Calculated properties

Calculations on LiAgAl2Se4 (I-4) with r2SCAN meta-GGA yield a volume of 23.9 Å³/atom.
Calculations on rhombohedral praseodymium nitride Pr$_{4}$N$_{3}$ (R-3m) with r2SCAN meta-GGA yield a volume of 21.0 Å³/atom.
Calculations on triclinic sodium nickel oxide Na$_{4}$NiO$_{4}$ (P-1) with a learned potential, Reuss's bound at 300 K, on a structure that the potential relaxed and DFT didn't yield a Reuss bulk modulus at 300 K by a learned potential of 51.4 GPa.
With AMSET without the carriers' screening of phonons (r²SCAN's bands fitted to HSE06's, with spin-orbit coupling), we obtain for monoclinic ZnSeO$_{3}$·H$_{2}$O (P2$_{1}$/c) a share of polar phonons in the pure crystal's scattering of holes at 600 K of 96 %, a ratio of the best axis's peak power factor with holes at 600 K by AMSET to the worst axis's at that doping of 1.2, a peak power factor with holes at 600 K by AMSET along the best axis of 2.3 μW/(cm K²), a conductivity with 10¹⁹ holes per cm³ at 600 K by AMSET of 1 S/cm and a mobility with 10¹⁹ holes per cm³ at 600 K by AMSET of 0.0 cm²/(V s).
Calculations on orthorhombic magnesium mercury oxide Mg$_{3}$HgO$_{4}$ (Pmn2$_{1}$) with phonons at Γ and the response to a field (r²SCAN) yield a static permittivity, as AMSET was given it of 8.4 and a polar phonon's effective energy of 59 meV.
With Boltzmann equation in r²SCAN, we obtain for tetragonal zircon BiVO4 (I41/amd) a share of the lattice thermal conductivity that is tunnelling between modes at 300 K by the Boltzmann equation in r2SCAN of 23.24 %, a ratio of the best direction's lattice thermal conductivity to the worst's at 300 K by the Boltzmann equation in r2SCAN of 1.58, a lattice thermal conductivity in its worst direction at 300 K by the Boltzmann equation in r2SCAN of 1.59 W/(m K), a mean width of the phonons, as a share of their frequency, at 300 K by the Boltzmann equation in r2SCAN of 6.66 %, a mean lattice thermal conductivity at 300 K by the Boltzmann equation in r2SCAN of 1.89 W/(m K) and a mean lattice thermal conductivity in r2SCAN at 300 K in grains of 20 nm of 1.42 W/(m K). Measurements on BiVO4 (C2/c) find a thermal conductivity of 1.74 W/(m K) (polycrystal, 96% dense, 295 K, laser flash diffusivity with DSC heat capacity).
With HSEsol, we obtain for monoclinic GaLiGe$_{2}$Se$_{6}$ (Cc) a volume of 26.1 Å³/atom.
With r²SCAN+rVV10, we obtain for tetragonal silver indium tin selenide AgInSnSe$_{4}$ (I-4) a shear modulus of 13 GPa and a Young's modulus of 34 GPa.